Simulation summary

Experimentally, PtSn (P63/mmc) has a volume of 19.91 Å³/atom (diffraction). Within PBEsol, NiAs-type PtSn is found to have a volume of 20.0 Å³ per atom. Within PBEsol, V_C⁰ in TaNbC [P3m1, No. 156] (supercell size: 27 atoms) is found to have a density of states within about 0.4 eV of the Fermi level of 0.496 states/eV per atom. Within PBE, Zn_Mg⁰ (site 1 of 3) in Mg5ZnO6 [C2/m, No. 12] (supercell size: 24 atoms) is found to have a mean outward shift of the defect site's first shell of neighbours of 0.030 Å and a largest shift of a host atom of 0.032 Å. N_O (site 4 of 6) in W3MoO12 [P4, No. 75] (with 4.17% nitrogen) was studied in AM05, where its net spin moment of the cell equals 1.003 μB and its largest spin moment on one atom equals 0.507 μB. V2O2ClBr [Pmm2, No. 25] was studied in PBE+D3(BJ), where its density of states at the Fermi level equals 0.813 states/eV per atom, its spin polarisation near the Fermi level equals 100 % and its largest spin moment on one atom equals 1.905 μB. the Sr2Pt2Cd (1 0 0) surface [Immm, No. 71] (9.1-Å-thick slab) was studied in PBEsol, where its surface energy equals 0.85 J/m². Within PBEsol, V_Ge⁰ in β-trigermanium tetranitride [P63/m, No. 176] (supercell size: 28 atoms) is found to have a net spin moment of the cell of 4 μB and a largest spin moment on one atom of 0.724 μB. Within PBEsol, Al_Ga in D019 Fe3Ga [P63/mmc, No. 194] (1 in every 6 substituted) is found to have a substitution energy of -0.12 eV. Ge_Si⁰ in WGeSi [Cmcm, No. 63] (supercell size: 36 atoms) was studied in PBE, where its density of states within about 0.4 eV of the Fermi level equals 0.203 states/eV per atom. Within WC, a (110)-oriented film of platinum dialuminide (~8 Å thick, outermost Al replaced by In) is found to have a calculated band gap of 0.00 eV. Within TPSS, H_i⁰ in niobium disilicide [P3212, No. 153] (supercell size: 27 atoms) (remark: doubtful: the average over energy may be far from the value at the Fermi level itself, and can even change the other way) is found to have a density of states within about 0.4 eV of the Fermi level of 0.309 states/eV per atom. BeZn4Se5 [I-4m2, No. 119] was studied in PBE, where its hole mass (harmonic mean over directions) equals 0.267 m_e, its shear modulus (Hill average) equals 30.45 GPa, its Young's modulus (Hill average) equals 78.29 GPa, its elastic constant C11 equals 107.5 GPa and its elastic constant C12 equals 26.59 GPa.